Computed values

MACE-MPA-0 (machine-learned potential) run on TiO2 (P3121) finished: atomic volume = 19.7 Å³/atom [experiment: TiO2 (P42/mnm): volume = 10.41 Å³/atom (diffraction)]
PET-OMat-S (machine-learned potential) run on CuGaRbN2 (P-4m2), uniaxial [001] strain of +1% finished: atomic volume = 17.9 Å³/atom
PET-OMat-S (machine-learned potential) run on Sn2Ag3Au3 (P-6m2) finished: atomic volume = 19.6 Å³/atom
DFT-HSE06 run on Ga4AsSb3 (Amm2) (remark: doubtful: the gap is so narrow that the bands may be crossed or inverted) finished: theoretical smallest valence-to-conduction band gap at the same k-point = 0.067 eV [experiment: GaAs0.25Sb0.75 (alloy, F-43m): band gap = 0.68 eV (polycrystal, 300 K, optical)]
PET-OMat-S (machine-learned potential) run on Zn3CdS3Se (P3m1), +1.5% biaxial strain parallel to (0001) finished: lowest zone-centre optic mode frequency (negative when imaginary) = 42.72 cm^-1
PET-OMAD-S (machine-learned potential) run on V2S5 (I4/mmm) finished: atomic volume = 28.2 Å³/atom
optB88-vdW run on 3R-WS2 finished: Voigt–Reuss–Hill shear modulus = 38.94 GPa, polycrystalline Young's modulus (Hill) = 95.61 GPa, stiffness matrix element C11 = 237.3 GPa, stiffness matrix element C12 = 55.99 GPa, stiffness matrix element C13 = 13.78 GPa [experiment: WS2 (P63/mmc): Young's modulus = 302.4 GPa (monolayer)]
PBE+D3(BJ) run on Sn2Na (Fd-3m) finished: formation enthalpy = 0.00 eV atom⁻¹ [experiment: Sn2Na (phase not stated): formation enthalpy = -20 kcal/mol (298 K)]
LAK run on WTaZrN3 (P3m1) finished: DOS near EF (about ±0.2 eV) = 0.429 states/eV per atom
RPBE+U run on VCa3O4 (Pm-3m) finished: net magnetization = 0.00 μB/atom
DFT-PBE run on Ti2S2SeTe, isolated sheet, fixed Zr2S2SeTe cell finished: electron affinity (EA) = 5.12 eV
DFT-r2SCAN run on D023 HfAl3 (I4/mmm), at 2.5 GPa finished: atomic volume = 16.5 Å³/atom
HSE06@PBE run on SrReH9 (P63/mmc) finished: theoretical smallest valence-to-conduction band gap at the same k-point = 4.813 eV
DFT-PBEsol run on zinc-blende CdTe (F-43m), -1.5% biaxial strain in the (001) plane (remark: doubtful: the run may have ended in a false, metastable or unconverged electronic or spin state) finished: total energy per atom referenced to zero strain = 3.360 meV per atom
rev-vdW-DF2 run on TiSn3S7Se (P3m1), -1.5% uniaxial strain along [11-20] (remark: doubtful: the gap is so narrow that the bands may be crossed or inverted) finished: theoretical electronic band gap = 0.06 eV
revPBE run on GeTi3O8 (Pmmm) finished: electron effective mass = 0.63 m_0